Experiment gives CdS (F-43m) a volume of 24.81 Å³/atom (diffraction). Calculations on zinc blende CdS with DFT (r2SCAN) yield a mean atomic volume of 25 Å³/atom.